Computed values

compound; symmetry; case; method; remark; result; lab value
antifluorite lithium selenide; -; uniaxial strain ε = +1.6% along [001]; HSE06@PBE; -; calculated direct gap Eg,dir 4.352 eV; -
rock-salt RbCl; Fm-3m; -; PBE; without LO-TO splitting; top zone-centre optical mode 102 1/cm; RbCl (Fm-3m): highest zone-centre phonon = 118 cm⁻¹ (film, far-infrared transmission)